Simulation summary

Within rev-vdW-DF2, zinc perrhenate (ZnRe2O8) in P-3m1, #164 is found to have a calculated lowest direct bandgap of 3.876 eV.

Within optB88-vdW, Ti2TaNbC4 in Pmm2 is found to have a mean density of states in a window of roughly ±0.4 eV centred on EF of 0.315 states/eV per atom.

Within r2SCAN meta-GGA, a (0001)-cut slab of iron cobalt germanide (Fe2Co2Ge) (~12 Å thick, indexed on the ordered crystal's axes, outermost Fe replaced by Mn) is found to have a vacuum work function of 3.89 eV.

intermetallic RhCo2Pt (100) in I-4m2, #119 (film thickness 5.5 Å) was studied in r2SCAN meta-GGA, where its vacuum work function equals 4.80 eV.

Within HSE06 hybrid DFT, Tl2HSBr (100) in P2_1/m, #11 (film thickness 12.0 Å) is found to have a calculated bandgap of 2.93 eV.

Within HSE06 hybrid DFT, Pt2Zr2GeSi in R3m, #160 is found to have a lattice parameter along the a axis of 4.327 angstrom, a length of lattice vector c of 21.20 angstrom, a calculated density of 9.759 g/cc, a ⟨dNN⟩ of 2.631 angstrom and a mean nearest-neighbour (NN) distance of germanium for a coordination number of 4 of 2.666 angstrom.

Within r2SCAN meta-GGA, Pb_Li in half-Heusler lithium magnesium nitride (1 out of 16) (remark: doubtful: the moment doesn't fit the electron count, so bands are partly filled on this k-mesh) is found to have a total spin magnetic moment of the cell of 0.778 μ_B and a maximum site-projected spin moment of 0.049 μ_B.

Experiment gives HfSe3 (P21/m) a = 5.379 Å (295 K, powder X-ray diffraction, on the paper's own axes). hafnium triselenide (HfSe3) in P2_1/m, #11 was studied in r2SCAN+rVV10, where its lattice parameter along the a axis equals 5.403 angstrom, its lattice constant b equals 3.725 angstrom and its length of lattice vector c equals 9.463 angstrom.

Within HSEsol, a (001) slab of calcium rhodium nitride (Ca2RhN2) in I4/mmm, #139 (film thickness 18.4 Å) is found to have a calculated bandgap of 0.00 eV.

Within optB86b-vdW, a (100)-cut slab of rhodium germanide (Rh2Ge) (~11 Å thick) is found to have a calculated bandgap of 0.00 eV.

Zn substituting for Pt in Pt2Si in I4/mmm (1 in 16) was studied in PET-OMat-S (machine-learned potential), where its energy of substitution equals 1.37 eV.

intermetallic Ti4In3 (10-11) in P6_3/m, #176 (film thickness 7.8 Å) was studied in r2SCAN meta-GGA, where its mean density of states in a window of roughly ±0.2 eV centred on EF equals 1.110 states/eV per atom.

tantalum niobium vanadium nitride (Ta2NbVN4) in P-6m2, #187 was studied in SevenNet-0 (machine-learned potential), where its elastic modulus C44 equals 76.00 GPa, its ν_VRH equals 0.340, its polycrystalline P-wave velocity equals 6.696 km/s, its transverse sound velocity vt of the polycrystalline aggregate equals 3.298 km/s and its Debye characteristic temperature from elastic data equals 501.2 K.

Within EAM (force field), intermetallic W2Mo13 in P-1, #2 is found to have a frequency of the lowest Γ-point optical mode (negative values denote imaginary frequencies) of 130.2 cm-1.

Within r2SCAN+D3(BJ), tetragonal germanium phosphide (110) in I4mm, #107 (film thickness 12.5 Å) is found to have an E_surf of 0.82 J m-2.

Within WC, neutral V_Rb (site 2 of 2) in rubidium thallium indium oxide (Rb2TlInO4) in P2/m, #10 (32 atoms per supercell, pure elements as reference) (remark: doubtful: it includes the strain energy of another functional's geometry) is found to have a formation energy of 3.13 eV.